Calculated properties

- Mn2Fe5Pd in No. 44: HSE (remark: not the ground state) calculated energy gap 0.0 eV
- L10 PtFe in P4/mmm: r²SCAN (remark: not the ground state) calculated energy gap 0.0 eV
- BeCd5Se6 in P3m1: GGA-PBEsol calculated energy gap 0.7 eV
- LaYAl2O6 in No. 123: HSE calculated energy gap 4.6 eV
- CsRuO3 in P21/c: HSE (remark: not the ground state; doubtful) calculated energy gap 2.2 eV
- Ti3Pt in No. 221: HSE calculated energy gap 0.0 eV [experimental value: Ti3Pt (A15): band gap = 0 eV (a metal, no gap)]
- orthorhombic Cr2B, +3.6% biaxial strain in the (001) plane: HSEsol calculated energy gap 0.0 eV [experimental value: unstrained Cr2B (Fddd): band gap = 0 eV (a metal, no gap)]
- Hf6ZrTiO2 in No. 123: r²SCAN+D3(BJ) calculated energy gap 0.0 eV
- C16H12Se2 in No. 14: HSE06+D3 calculated energy gap 2.3 eV
- Sr4Te3 in R-3m: GAM calculated energy gap 0.0 eV
- HfAgGe2 in No. 129: HSE calculated energy gap 0.0 eV
- Na3Sr3Sb2Bi in No. 189: revM06 calculated energy gap 2.6 eV
- Fr2Sb3 in No. 69: HSE calculated energy gap 0.6 eV
- scheelite SrWO4 in No. 88: GW (G₀W₀@HSE06) calculated energy gap 7.1 eV
- LiIn5S4Se4 in No. 111, -2% uniaxial strain along [110]: GGA-PBEsol calculated energy gap 1.0 eV
- Pb4SSe2Te in No. 74, Imma order with 46% unlike pairs: HLE16 calculated energy gap 1.3 eV
- Ta4Pd in I4/m, at 2.5 GPa: HSE calculated energy gap 0.0 eV
- TiMo5Ge2 in No. 115, at 8 GPa: r²SCAN-L calculated energy gap 0.0 eV
- GeF4 in No. 217, at 2 GPa: HSE06+D3(BJ) calculated energy gap 7.9 eV
- Ru6In5Sn in No. 65, +1% biaxial strain in the (001) plane: r²SCAN calculated energy gap 0.0 eV
- Rh4Ni3PtGe4 in No. 215, at 12 GPa: HSE calculated energy gap 0.0 eV
- CaTiO3 in No. 87, on the lattice of PbTiO3: r²SCAN calculated energy gap 3.3 eV [experimental value: unstrained CaTiO3 (Pnma): band gap = 3.5 eV (approximate value)]
- Hf3Zr2CrN6 in No. 10: r²SCAN calculated energy gap 0.0 eV
- Cu2MnSiS3Se in Cm, at 7.5 GPa: r²SCAN calculated energy gap 0.9 eV
- La2Cu2AlInGa4 in Pmm2, -1.5% biaxial strain in the (100) plane: r²SCAN calculated energy gap 0.0 eV
- Hf2N2Se in No. 71: GGA-PBEsol calculated energy gap 1.8 eV
- Ti6VCrMn8 in No. 139: HSE12 calculated energy gap 0.0 eV
- Pt3TeSe3S2 in No. 8, -1.5% biaxial strain in the (010) plane: HSE calculated energy gap 0.0 eV
- TiPdAu in No. 107: SOGGA calculated energy gap 0.0 eV
- Bi2Sn3Sb6 in R3m: r²SCAN calculated energy gap 0.0 eV
- Sr2CoN2O8 in C2/m, at 8 GPa: HSE calculated energy gap 3.4 eV
- Cs2K4I5Br in No. 38, +1.8% shear strain between [001] and [010]: HSE calculated energy gap 4.8 eV